r²SCAN predicts that RhRuSrSi$_2$ (I$\bar{4}$m2, no. 119) has an a of 4.181 Å, a cell length c of 10.39 Å, a density ρ of 6.356 g cm⁻³, a mean nearest-neighbour (NN) spacing of 2.558 Å and a minimum nearest-neighbour distance of 2.370 Å. PBEsol+D3(BJ) gives Al$_2$Se$_3$ (I4$_1$md, no. 109) (remark: doubtful: it includes the strain energy of another functional's geometry) a ΔH$_f$ of -0.70 eV/atom. In the lab, Al2Se3 (Cc) shows a formation enthalpy of -566.8 kJ/mol (powder, 298 K, tabulated standard enthalpy of formation). SevenNet-0 (machine-learned potential) predicts that Ga$_2$Fe$_5$Si (I4/mmm, no. 139) has a ΔH$_f$ of -0.27 eV/atom. r²SCAN predicts that Bi$_\text{Hg}$ (site 2 of 2) in Zn$_4$Hg$_2$S$_3$Se$_3$ (P3m1, no. 156) (substituted fraction x = 1/8) has an energy of substitution of 1.36 eV. GGA-PBEsol predicts that C$_\text{i}^{0}$ in Pt$_8$Mn (I4/mmm, no. 139) (27-atom supercell) has a D(E) averaged from about 0.4 eV below to about 0.4 eV above E$_F$ of 1.047 states/eV per atom, a spin polarisation near the Fermi level of 17.86 %, a total spin moment per cell of 12.77 μ_B and a largest single-site spin moment (m$_{max}$) of 3.620 μ_B. r²SCAN predicts that La$_8$Sb$_2$SeS$_5$ (Fmmm, no. 69) has a volume of 28.4 Å^3/atom. MACE-MPA-0 (machine-learned potential) predicts that As$_\text{Ge}$ (site 1 of 5) in Sn$_4$Si$_4$C$_3$Ge$_5$ (P1, no. 1) (substituted fraction x = 1/10) has an energy of substitution of -0.35 eV. MACE-MPA-0 (machine-learned potential) predicts that HfBaAs$_2$O$_8$ (P$\bar{3}$, no. 147) has a bulk modulus B$_0$ of 36 GPa.